DFT results

Calculations on orthorhombic Hg1 O6 Pd3 in #65 with r2SCAN+rVV10 yield a mean atomic volume of 11.6 A^3/atom.
Calculations on Ag2ZnSiTe4 in I-42m with HSE06 hybrid DFT yield a mean atomic volume of 30.2 A^3/atom.
With PET-OMAD-S (machine-learned potential), we obtain for monoclinic As2 Co1 in #14 a mean atomic volume of 15.1 A^3/atom. As measured, it has a volume of 15.42 Å³/atom (diffraction).
Calculations on tetragonal Al1 Cu1 S2 in #115 with AM05 yield a mean atomic volume of 18.4 A^3/atom. As measured, Al1 Cu1 S2 (I-42d) has a volume of 18.38 Å³/atom (diffraction).
With vdW-DF-C09, we obtain for rhombohedral Au1 Ni1 Y1 Zn1 in #160 a mean atomic volume of 17.7 A^3/atom.
With r2SCAN meta-GGA, we obtain for hexagonal Al1 Cu1 Ni1 Zr1 in #187 a mean atomic volume of 14.9 A^3/atom.
With DFT (PBEsol), we obtain for InAl3Sb4 in P-43m (at 3 GPa) a mean atomic volume of 29.0 A^3/atom.
Calculations on ScAlN2 in P4/mmm (-1.2% biaxial strain in the (001) plane) with HSE06 hybrid DFT yield a mean atomic volume of 9.8 A^3/atom.
With HSE06 hybrid DFT, we obtain for B2 CoFe in #221 (-3% biaxial strain in the (111) plane) a mean atomic volume of 11.3 A^3/atom. In the lab, unstrained CoFe (Pm-3m) shows a volume of 11.66 Å³/atom (diffraction).
With HSE06+D3(BJ), we obtain for monoclinic O2 Se1 in #15 (remark: doubtful: it relaxed to a cell whose proportions differ from the given one's by over 8%) a mean atomic volume of 14.7 A^3/atom. Experiment gives O2 Se1 (P42/mbc) a volume of 14.58 Å³/atom (139 K, diffraction).
Calculations on rhombohedral S2 Te1 in #166 (-2% biaxial strain in the (0001) plane) with DFT-LDA yield a mean atomic volume of 23.0 A^3/atom.
With r2SCAN meta-GGA, we obtain for rhombohedral Cl6 Rb1 Re1 in #148 (-1% biaxial strain in the (10-10) plane) a mean atomic volume of 26.8 A^3/atom.
With PET-OMAD-S+D3(BJ) (machine-learned potential), we obtain for rhombohedral Al5 N1 P4 in #160 a mean atomic volume of 17.9 A^3/atom.
With BLYP, we obtain for L12 TiRh3 (-1.5% uniaxial strain along [111]) a mean atomic volume of 14.8 A^3/atom. When unstrained TiRh3 (Pm-3m) is measured, the volume is 13.96 Å³/atom (diffraction).
Calculations on Mg2Zr2Zn in I4/mmm with rMS-RPBEl yield a mean atomic volume of 20.9 A^3/atom.
Calculations on triclinic O8 Ti1 V2 Zr1 in #1 with r2SCAN meta-GGA yield a mean atomic volume of 10.5 A^3/atom.
Calculations on IrAgCu3 in Cm (+2.4% biaxial strain in the (001) plane) with SOGGA11 yield a mean atomic volume of 14.5 A^3/atom.
With SCAN, we obtain for TaNb2W3 in P4/mmm a mean atomic volume of 16.6 A^3/atom.
Calculations on Nb2Mo3 in C2/m with BLYP yield a mean atomic volume of 17.3 A^3/atom.
Calculations on CaCu2SiP in I4mm with HSE06 hybrid DFT yield a mean atomic volume of 15.9 A^3/atom.
With optB88-vdW, we obtain for rhombohedral Sr1 Zn1 in #166 a mean atomic volume of 34.0 A^3/atom.
Calculations on Mg2SeTe in P4/mmm with N12 yield a mean atomic volume of 22.8 A^3/atom.
Calculations on tetragonal Ge3 Si5 V2 W2 in #99 with r2SCAN meta-GGA yield a mean atomic volume of 13.6 A^3/atom.
Calculations on orthorhombic Br2 Cl2 Hg1 Na2 in #65 with SCAN yield a mean atomic volume of 26.4 A^3/atom.